First-principles data

r²SCAN run on Ag (elemental silver) [Fm-3m, #225] finished: volume = 17.3 Å³ per atom [experiment: volume = 17.05 Å³/atom (293 K, diffraction)]